Task: estimate the DFT (r2SCAN) result for HfPdSi in Pnma, #62.
Answer: volume per atom 16 Å³/atom
Experiment gives it a volume of 16.05 Å³/atom (diffraction).